At the PET-OMAD-S (machine-learned potential) level, infinite-layer SrCuO2 (P4/mmm) (+2.25% uniaxial strain along [100], other dimensions held) (remark: without LO-TO splitting) shows a highest Γ-point phonon frequency of 500 1/cm. As measured, unstrained SrCuO2 (Cmcm) has a highest zone-centre phonon of 580 cm⁻¹ (single crystal, polarized far-infrared reflectivity fit). According to PET-OMat-S (machine-learned potential), NiAs-type AlAs (P63/mmc) (+1% uniaxial strain along [0001]) (remark: without LO-TO splitting) has a highest Γ-point phonon frequency of 313 1/cm. As measured, unstrained AlAs (zinc blende, F-43m) has a highest zone-centre phonon of 363 cm⁻¹ (Raman). According to r2SCAN, BaNi3 (R-3m) (-2% [0001] uniaxial strain) (remark: without LO-TO splitting) has a highest Γ-point phonon frequency of 261 1/cm. According to PET-MAD-S 1.6 (machine-learned potential), ordered Mg0.75Zn0.25S0.75Te0.25 (R3m) (same cell size and shape as Cd3ZnS3Te) (remark: without LO-TO splitting) has a highest Γ-point phonon frequency of 312 1/cm. According to PBEsol, CaLi2SiSTe3 (Cm) (remark: without LO-TO splitting) has a highest Γ-point phonon frequency of 493 1/cm. According to HSE06, sphalerite-type cadmium selenide (biaxial ε∥ = -1%, (110) plane) (remark: without LO-TO splitting) has a highest Γ-point phonon frequency of 166 1/cm. In the lab, unstrained CdSe (zincblende, F-43m) shows a zone-centre TO phonon of 169 cm⁻¹ (300 K). According to PET-OMAD-S (machine-learned potential), W5Mo4 (I4/mmm) (biaxial ε∥ = -2%, (100) plane) (remark: without LO-TO splitting) has a highest Γ-point phonon frequency of 259 1/cm. At the PBEsol level, Ba4SiGeS4Se4 (Pm) (remark: without LO-TO splitting) shows a highest Γ-point phonon frequency of 512 1/cm. At the AM05 level, zinc diphosphide (Pna21) (remark: without LO-TO splitting) shows a highest Γ-point phonon frequency of 470 1/cm. At the rVV10 level, ZrTi2Se6 (R-3) (biaxial ε∥ = +4.5%, (0001) plane) (remark: without LO-TO splitting) shows a highest Γ-point phonon frequency of 233 1/cm. At the r2SCAN level, LiRuBr6 (R-3) (remark: not the ground state; without LO-TO splitting) shows a highest Γ-point phonon frequency of 232 1/cm. At the r2SCAN level, Mg3Nb2 (R-3m) (remark: without LO-TO splitting) shows a highest Γ-point phonon frequency of 268 1/cm. According to HSE06+D3, SnCl3Br (Pmn21) (at 1.5 GPa) (remark: without LO-TO splitting) has a highest Γ-point phonon frequency of 395 1/cm. According to PBEsol, Hf2Sn (Cmmm) (biaxial ε∥ = +2%, (100) plane) (remark: without LO-TO splitting) has a highest Γ-point phonon frequency of 174 1/cm. According to PBEsol, Sc2Zr2CoNiZn2 (I4mm) (remark: without LO-TO splitting) has a highest Γ-point phonon frequency of 255 1/cm. At the PET-OMat-S (machine-learned potential) level, Mg6SeTe5 (R3) (+3% biaxial strain in the (10-10) plane) (remark: without LO-TO splitting) shows a highest Γ-point phonon frequency of 256 1/cm.